Calculated properties

[PBEsol] orthorhombic AgZn3Pt4La2 (space group No. 21): DOS within ~0.4 eV of EF = 0.432 states/eV per atom, Hill-averaged shear modulus GH = 23.50 GPa, VRH-averaged elastic modulus E = 66.08 GPa, highest Γ-point phonon frequency of the simulation cell = 200.4 cm⁻¹, ΔH_mix relative to LaPt2Zn2 (I4/mmm) and LaPt2Ag2 (I4/mmm) = 2.584 meV per atom, VRH Poisson's ratio = 0.406
[HISS] tetragonal Ru4Ti4C3N (space group No. 107): DOS within ~0.4 eV of EF = 0.396 states/eV per atom
[LAK] monoclinic Ta6C5 (space group No. 12): DOS within ~0.4 eV of EF = 0.300 states/eV per atom
[BEEF-vdW] orthorhombic V3CN2 (space group No. 46): DOS within ~0.4 eV of EF = 0.331 states/eV per atom
[LDA] Hf3TiSe5Te3 (space group P3m1): DOS within ~0.4 eV of EF = 0.321 states/eV per atom
[HSE06+D3(BJ)] ZrTiPSe2 (space group P2/m): DOS within ~0.4 eV of EF = 0.295 states/eV per atom, Hill-averaged shear modulus GH = 44.86 GPa, VRH-averaged elastic modulus E = 110.0 GPa, highest Γ-point phonon frequency of the simulation cell = 425.5 cm⁻¹, ΔH_mix relative to Ti2PSe2 (R-3m) and Zr2PSe2 (R-3m) = 34.29 meV per atom, VRH Poisson's ratio = 0.226
[HISS] Nb3Mo2Ru (space group P4/mmm): DOS within ~0.4 eV of EF = 0.443 states/eV per atom
[PBEsol] antiperovskite Co4N: DOS within ~0.4 eV of EF = 1.207 states/eV per atom, spin polarization near EF = -70.29 %, maximum local spin moment = 1.925 μ_B [lab value: Co4N (Pm-3m): ordered moment 1.43 μB (film, for Co, 300 K, XMCD)]
[r2SCAN+rVV10] orthorhombic WNb (space group No. 74): DOS within ~0.4 eV of EF = 0.694 states/eV per atom
[HSE06] orthorhombic InZnPtZr (space group No. 44): DOS within ~0.4 eV of EF = 0.300 states/eV per atom
[BEEF-vdW] tetragonal MoNb7W4 (space group No. 139): DOS within ~0.4 eV of EF = 0.871 states/eV per atom
[rVV10] triclinic TiZrHfTe3S3 (space group No. 1): DOS within ~0.4 eV of EF = 0.348 states/eV per atom, highest Γ-point phonon frequency of the simulation cell = 297.4 cm⁻¹, ΔH_mix relative to HfZrTiS6 (P312) and HfZrTiTe6 (P312) = 14.37 meV per atom
[PBEsol] PdCd2Au (space group Fmmm): DOS within ~0.4 eV of EF = 0.346 states/eV per atom, highest Γ-point phonon frequency of the simulation cell = 173.5 cm⁻¹
[r2SCAN+SOC] Co4NiPtGa6 (space group I4/mmm): DOS within ~0.4 eV of EF = 0.380 states/eV per atom
[PBEsol] Ba2Sr2ZnCd (space group Amm2): DOS within ~0.4 eV of EF = 0.917 states/eV per atom, Hill-averaged shear modulus GH = 11.74 GPa, VRH-averaged elastic modulus E = 28.81 GPa, highest Γ-point phonon frequency of the simulation cell = 107.4 cm⁻¹, ΔH_mix relative to Ba4ZnCd (Cmmm) and Sr4ZnCd (Cmmm) = -0.473 meV per atom, VRH Poisson's ratio = 0.227
[r2SCAN] monoclinic Ta2ZrB (space group No. 12): DOS within ~0.4 eV of EF = 0.664 states/eV per atom, highest Γ-point phonon frequency of the simulation cell = 709.9 cm⁻¹
[PBEsol] tetragonal VTaGe (space group No. 129): DOS within ~0.4 eV of EF = 0.588 states/eV per atom
[optB86b-vdW] tetragonal PdMn2Nb3 (space group No. 123): DOS within ~0.4 eV of EF = 0.728 states/eV per atom
[optB86b-vdW] cubic Ga3InPt4Ge4 (space group No. 215): DOS within ~0.4 eV of EF = 0.325 states/eV per atom
[SG4] TiNbWAl9 (space group Fmm2): DOS within ~0.4 eV of EF = 0.238 states/eV per atom
[HSE06] monoclinic ordered Ni5Sn0.5Ge0.5 (space group No. 12) (remark: doubtful: it relaxed to a cell whose proportions differ from the given one's by over 8%): DOS within ~0.4 eV of EF = 0.305 states/eV per atom, spin polarization near EF = -10.47 %, maximum local spin moment = 0.856 μ_B, ΔH_mix relative to Ni5Sn (Cmmm) and Ni5Ge (Cmmm) = -107.3 meV per atom
[HSE06] tetragonal Cu4Cd4As3P (space group No. 107), using the Mg4Cu4As3P cell parameters: DOS within ~0.4 eV of EF = 0.181 states/eV per atom
[optB86b-vdW] orthorhombic IrSrGe3 (space group No. 42): DOS within ~0.4 eV of EF = 0.378 states/eV per atom
[HSE06] orthorhombic In2NdLaO2 (space group No. 74): DOS within ~0.4 eV of EF = 0.340 states/eV per atom, spin polarization near EF = -2.28 %, maximum local spin moment = 2.877 μ_B
[rMS-RPBEl] tetragonal InYLa2N (space group No. 123): DOS within ~0.4 eV of EF = 0.478 states/eV per atom
[PBEsol] orthorhombic Ni3Zr (space group No. 69): DOS within ~0.4 eV of EF = 0.891 states/eV per atom, highest Γ-point phonon frequency of the simulation cell = 251.4 cm⁻¹
[r2SCAN] orthorhombic NbTiB4 (space group No. 51), SL with (m, n) = (2, 2): DOS within ~0.4 eV of EF = 0.257 states/eV per atom
[LDA] cubic AlCo4Si3 (space group No. 229): DOS within ~0.4 eV of EF = 0.674 states/eV per atom, spin polarization near EF = -21.29 %, maximum local spin moment = 0.477 μ_B
[LDA] AlB2-type ScB2: DOS within ~0.4 eV of EF = 0.304 states/eV per atom
[r2SCAN] tetragonal AlCuMo (space group No. 129): DOS within ~0.4 eV of EF = 0.381 states/eV per atom, highest Γ-point phonon frequency of the simulation cell = 308.6 cm⁻¹
[vdW-DF] monoclinic MoTaHf2S4Se4 (space group No. 12) (remark: not the ground state): DOS within ~0.4 eV of EF = 0.369 states/eV per atom, spin polarization near EF = 18.86 %, maximum local spin moment = 1.707 μ_B
[PBEsol] monoclinic Sn4Ag4CaBa3 (space group No. 5): DOS within ~0.4 eV of EF = 0.373 states/eV per atom, Hill-averaged shear modulus GH = 23.77 GPa, VRH-averaged elastic modulus E = 60.81 GPa, highest Γ-point phonon frequency of the simulation cell = 156.4 cm⁻¹, ΔH_mix relative to BaAgSn (Imm2) and CaAgSn (Imm2) = 11.22 meV per atom, VRH Poisson's ratio = 0.279